Q: What does PET-OMAD-S (machine-learned potential) give for wurtzite CdSe (P63mc)?
A: The atomic volume is 28.2 A^3/atom.
Experiment gives it a volume of 28.05 Å³/atom (diffraction).